Simulation summary

formula & space group & system & theory & remark & ω_max(Γ) [cm⁻¹] & experiment \\
\hline
HfSn2O6 & P-31m & - & LC-ωPBE & without LO-TO splitting & 759 & - \\
CdSnSiO5 & C2/c & -1.6% strain applied along the [001] axis & PBEsol & without LO-TO splitting & 930 & - \\
wurtzite-derived zinc silicon nitride & - & ε_biax = -0.5% in the (001) plane & PBEsol & without LO-TO splitting & 926 & - \\
sulphur & Cmcm & - & LDA & doubtful: it relaxed to a cell whose proportions differ from the given one's by over 8%; without LO-TO splitting & 710 & S (orthorhombic (rhombic), Fddd): highest zone-centre phonon 477 cm⁻¹ (100 K, Raman-active Ag internal mode, Raman scattering) \\
thallium hafnium bromide & C2/m & - & PBEsol & without LO-TO splitting & 201 & - \\
NiAs-type ScTe & P63/mmc & - & PET-MAD-S 1.6 (machine-learned potential) & without LO-TO splitting & 221 & - \\
KAgTe & P6_3/mmc & - & WC & without LO-TO splitting & 147 & - \\
ScIn2Al & I-4m2 & - & PBEsol & without LO-TO splitting & 225 & - \\
Sn2GeSi9 & P3m1 & - & rev-vdW-DF2 & without LO-TO splitting & 465 & - \\
Cu2PS4 & I-42m & ε_biax = +1.2% in the (001) plane & PBEsol & without LO-TO splitting & 508 & - \\
YAg2Al3 & P6/mmm & - & MACE-MPA-0 (machine-learned potential) & without LO-TO splitting & 361 & - \\
ZrTi2ZnIn2 & I4/mmm & - & r²SCAN & without LO-TO splitting & 257 & - \\
half-Heusler VNiSb & - & pressure: 2.5 GPa & MACE-MPA-0 (machine-learned potential) & without LO-TO splitting & 216 & - \\
Cs4AuHCl2 & P2/m & +1.5% strain applied along the [010] axis & PET-MAD-S 1.6 (machine-learned potential) & without LO-TO splitting & 424 & - \\
InAl2GaBAs5 & Cm & - & r²SCAN & without LO-TO splitting & 586 & - \\
Ag2CdSnTe3Se & Cm & - & PET-MAD-S 1.6 (machine-learned potential) & without LO-TO splitting & 199 & - \\
Cs2PtF4Cl2 & I4/mmm & +1% strain applied along the [001] axis & PBEsol & without LO-TO splitting & 554 & - \\
ZrWS3Te & P3m1 & - & rVV10 & without LO-TO splitting & 349 & - \\
Sc2In2S & R-3m & - & PBEsol & without LO-TO splitting & 373 & - \\
Sc2SnSe4 & C2/m & - & PBEsol & without LO-TO splitting & 272 & - \\
CaAsH & P2_1/m & - & HSE06 & without LO-TO splitting & 2003 & - \\
Ti3Co2Ir3 & P-62m & - & PBEsol & without LO-TO splitting & 284 & - \\
ordered Mg0.5Cd0.5Se0.5S0.5 & Pmm2 & - & HSE06 & without LO-TO splitting & 276 & - \\
ordered In0.25Ga0.5Al0.25As & Pmm2 & ε_biax = +0.8% in the (100) plane & r²SCAN & without LO-TO splitting & 369 & - \\
ordered In0.6Ga0.4As & R3m & - & r²SCAN & without LO-TO splitting & 262 & In0.6Ga0.4As (alloy, F-43m): highest zone-centre phonon 255 cm⁻¹ (far-infrared reflectivity) \\
AlB2-type HfB2 & P6/mmm & -3% uniaxial strain along [11-20] & PET-OMAD-S (machine-learned potential) & without LO-TO splitting & 836 & - \\
Al2GaB6 & R-3m & - & SG4 & without LO-TO splitting & 960 & - \\
ZnIn4Sb4S & R3m & - & PBEsol & without LO-TO splitting & 291 & - \\
Ag3Co & I4/mmm & - & LDA & not the ground state; doubtful: differences from other cells or methods may come from unequal k-meshes, smearings or other settings; without LO-TO splitting & 235 & - \\
KNa2VO4 & I-42m & pressure: 7.5 GPa & r²SCAN & without LO-TO splitting & 859 & - \\
CoZn3 & I4/mmm & - & PET-OMat-S (machine-learned potential) & without LO-TO splitting & 210 & - \\
YInI4 & C2/m & - & r²SCAN+rVV10 & without LO-TO splitting & 176 & - \\